[PBEsol+D3] ordered Mg0.5Cd0.5SnO3 (space group R3): hole mass (harmonic mean over directions) = 2.172 m_e
[PBE+SOC] K2SrSnCl6 (space group P4/mmm): hole mass (harmonic mean over directions) = 0.213 m_e
[DFT-PBEsol] K6Si2O7 (space group P21/c) (remark: doubtful): hole mass (harmonic mean over directions) = 7.288 m_e
[LDA (VWN)] ordered Ba0.5Sr0.5HfO3 (space group Fm-3m) (remark: doubtful): hole mass (harmonic mean over directions) = 1.248 m_e
[DFT (LDA)] cubic In2CdS4: hole mass (harmonic mean over directions) = 0.906 m_e; vs measured: hole mass 0.3 m_e
[DFT-PBEsol] LiAg3Cl4 (space group C2/m), +1.5% biaxial strain parallel to (001) (remark: doubtful): hole mass (harmonic mean over directions) = 0.963 m_e
[DFT-PBE] ordered Sn0.2Si0.8C (space group R3m), +0.8% uniaxial strain parallel to [0001]: hole mass (harmonic mean over directions) = 0.602 m_e, energy relative to the unstrained cell = 1.031 meV/atom, uniaxial stress, positive in tension = 3.645 GPa
[DFT (LDA)] ordered Ge0.5Si2.5N4 (space group I-4), +1% biaxial strain parallel to (110) (remark: doubtful): hole mass (harmonic mean over directions) = 1.348 m_e
[DFT-r2SCAN] ordered Sn0.75Si0.25O2 (space group C2/m), +0.5% biaxial strain parallel to (001): hole mass (harmonic mean over directions) = 1.505 m_e, energy relative to the unstrained cell = 0.470 meV/atom, mean in-plane stress, positive in tension = 1.665 GPa
[DFT-PBE] ordered InSe0.5S0.5, 2D form (remark: doubtful): hole mass (harmonic mean over directions) = 3.524 m_e
[DFT (LDA)] CsNbWO6 (space group Imma), (100) in-plane biaxial strain of +4.5%, no out-of-plane cell relaxation: hole mass (harmonic mean over directions) = 1.736 m_e
[MS2] cubic perovskite CaHfO3 (space group Pm-3m) (remark: doubtful): hole mass (harmonic mean over directions) = 1.279 m_e
[DFT (LDA)] AlTaO4 (space group Cmc21), +1.5% uniaxial strain parallel to [001] (remark: doubtful): hole mass (harmonic mean over directions) = 1.380 m_e
[DFT-PBEsol] HgZn2S2Se (space group Imm2) (remark: doubtful): hole mass (harmonic mean over directions) = 0.202 m_e
[GLLB-SC] BaCd2P2 (space group P-3m1): hole mass (harmonic mean over directions) = 0.217 m_e
[SCAN] MgZnHgTe3 (space group Imm2), +1% biaxial strain parallel to (001): hole mass (harmonic mean over directions) = 0.197 m_e
[WC] LiHNb2O6 (space group R3), pressurized to 3 GPa: hole mass (harmonic mean over directions) = 1.642 m_e
[DFT-PBEsol] SiAs2O7 (space group P63/m): hole mass (harmonic mean over directions) = 2.872 m_e
[DFT-PBE] LaYO3 (space group R-3c): hole mass (harmonic mean over directions) = 0.958 m_e
[DFT-r2SCAN] NaNbS2 (space group P63/mmc), +3% biaxial strain parallel to (10-10): hole mass (harmonic mean over directions) = 0.655 m_e, energy relative to the unstrained cell = 15.63 meV/atom, mean in-plane stress, positive in tension = 4.674 GPa
[vdW-DF-cx] Rb3NbO8 (space group I-42m) (remark: doubtful): hole mass (harmonic mean over directions) = 4.211 m_e
[WC] MgZn5O6 (space group P-3m1), under uniaxial strain of -3% in the [11-20] direction, other dimensions fixed: hole mass (harmonic mean over directions) = 1.049 m_e, energy relative to the unstrained cell = 9.290 meV/atom, uniaxial stress, positive in tension = -10.79 GPa
[GLLB-SC] ordered GeS0.25Se0.75 (space group Pm) (remark: doubtful): hole mass (harmonic mean over directions) = 0.606 m_e
[DFT (LDA)] GaP, shear strain of +3% between the [110] and [001] directions: hole mass (harmonic mean over directions) = 0.209 m_e; vs measured: unstrained GaP (F-43m): hole mass 0.67 m_e (300 K)
[DFT-PBE] CsKTeCl6 (space group F-43m), +1% uniaxial strain parallel to [110] (remark: doubtful): hole mass (harmonic mean over directions) = 2.394 m_e
[mBJ] RbO4Cl (space group F-43m) (remark: doubtful): hole mass (harmonic mean over directions) = 5.854 m_e
[DFT-PBEsol] CuGaSSe (space group Cc), pressurized to 8 GPa: hole mass (harmonic mean over directions) = 0.270 m_e
[DFT-r2SCAN] LaSO (space group Cmce), +1.5% uniaxial strain parallel to [100] (remark: doubtful): hole mass (harmonic mean over directions) = 0.866 m_e
[DFT-r2SCAN] Tl2CO3 (space group C2/m), +3% biaxial strain parallel to (010) (remark: doubtful): hole mass (harmonic mean over directions) = 2.228 m_e
[SCAN] AlSb, +1% biaxial strain parallel to (001): hole mass (harmonic mean over directions) = 0.181 m_e, energy relative to the unstrained cell = 1.578 meV/atom, mean in-plane stress, positive in tension = 0.856 GPa; vs measured: unstrained AlSb (zincblende, F-43m): hole mass 0.4 m_e (300 K)
[rVV10] 2H-WS2 (space group P63/mmc), -2.25% uniaxial strain along [11-20]: hole mass (harmonic mean over directions) = 0.712 m_e, energy relative to the unstrained cell = 6.746 meV/atom, uniaxial stress, positive in tension = -5.231 GPa; vs measured: WS2 (single layer, P63/mmc): hole mass 0.39 m_e (monolayer, film, 300 K, parabolic fit of ARPES bands)
[DFT-PBEsol] SnSi5C6 (space group Pm), (001) in-plane biaxial strain of +1.5%, no out-of-plane cell relaxation: hole mass (harmonic mean over directions) = 0.533 m_e